Computed values

## CoFeO4, 2D sheet, +2% biaxial strain in its plane
DFT (LDA) results
DOS within ~0.2 eV of EF: 0.793 states/eV per atom
max. atomic spin moment ms: 1.683 Bohr magnetons
mean in-plane stress (σxx + σyy)/2 (negative in compression): 2.725 N/m

## rhombohedral ZrMnO3 [R3c, rhombohedral], -3% biaxial strain in the (0001) plane, other dimensions held
DFT (r2SCAN) results
total magnetic moment per atom: 0.00 μ_B/atom

## orthorhombic NbTaCN [Pmm2, orthorhombic], +1% uniaxial strain along [010]
DFT (PBEsol) results
DOS within ~0.2 eV of EF: 0.538 states/eV per atom

## orthorhombic ordered Mg0.5Zn0.5Sn2O5 [Amm2, orthorhombic], +1% biaxial strain in the (001) plane
DFT (r2SCAN) results
remark: doubtful
harmonic mean of the directional hole effective masses: 1.623 m_0

## Pb2TiMnO6 [P4/mmm]
PET-OMat-S (machine-learned potential) results
remark: without LO-TO splitting
maximum zone-center phonon frequency (no LO-TO splitting): 625 cm-1

## NiPt [R-3m], +1% biaxial strain in the (0001) plane
DFT (LDA) results
DOS within ~0.2 eV of EF: 1.663 states/eV per atom
average Fermi velocity: 3.030 10⁵ m/s
spin polarisation of the electronic states near the Fermi level: -64.80 %
max. atomic spin moment ms: 0.764 Bohr magnetons
measured: unstrained Ni0.5Pt0.5 (alloy, Fm-3m): ordered moment 0.28 μB (for Ni, magnetic diffuse neutron scattering)

## hexagonal InAlO3 [P6_3/mmc, hexagonal]
MACE-MPA-0 (machine-learned potential) results
frequency of the lowest Γ-point optical mode (negative values denote imaginary frequencies): 91.36 cm-1

## trigonal WTaSSe3 [P3m1, trigonal], -4.5% uniaxial strain along [11-20]
DFT (r2SCAN) results
calculated bandgap energy: 0.00 eV